Computed values

Within HSE06+D3, tetragonal Au$_2$BeSiTe$_4$ (No. 82) is found to have a mean atomic volume of 26 A^3/atom.

Within r2SCAN+rVV10, tetragonal SnHgTl$_2$S$_4$ (No. 121) is found to have a mean atomic volume of 25 A^3/atom.

Within r2SCAN+U, cubic TiMnBa$_2$O$_6$ (No. 225) is found to have a mean atomic volume of 12 A^3/atom.

tetragonal Ca$_4$OF$_6$ (No. 137) was studied in r2SCAN, where its mean atomic volume equals 14 A^3/atom.

Within r2SCAN, Cs3Mo2O7Br (P63/mmc) is found to have a mean atomic volume of 23 A^3/atom. In experiments on Cs3Mo2O7Br (P63/mmc), the volume is 22.49 Å³/atom (293 K, diffraction).

tetragonal NaZnO$_3$H$_3$ (No. 106) was studied in r2SCAN+rVV10, where its mean atomic volume equals 9 A^3/atom.

Within HSE06, orthorhombic Au$_2$BaGeSe$_4$ (No. 23) is found to have a mean atomic volume of 29 A^3/atom.

tetragonal MgAg$_2$SiTe$_4$ (No. 82) was studied in r2SCAN+rVV10, where its mean atomic volume equals 31 A^3/atom.